At the r2SCAN level, Al$_3$Pd$_2$IrY$_3$ (P$\bar{6}$2m) shows a volume per atom of 19.7 A^3/atom. According to r2SCAN, Nb$_3$Zr (Cmcm) has a volume per atom of 19.2 A^3/atom. At the r2SCAN level, Cd$_2$Sr (Imma) shows a volume per atom of 29.0 A^3/atom. Measurements on it find a volume of 28.46 Å³/atom (diffraction). According to r2SCAN, SnPd$_7$Te$_2$ (I4/mmm) has a volume per atom of 18.4 A^3/atom. According to r2SCAN, FeHf$_4$P (P4/mcc) has a volume per atom of 18.0 A^3/atom. According to r2SCAN, Sn$_2$Al$_3$MnLa$_3$ (P$\bar{6}$2m) has a volume per atom of 25.1 A^3/atom. According to r2SCAN, InAg$_2$PdSr (Imm2) has a volume per atom of 23.1 A^3/atom. At the r2SCAN level, AlPt$_2$Mg$_4$Si (P$\bar{6}$m2) shows a volume per atom of 17.3 A^3/atom.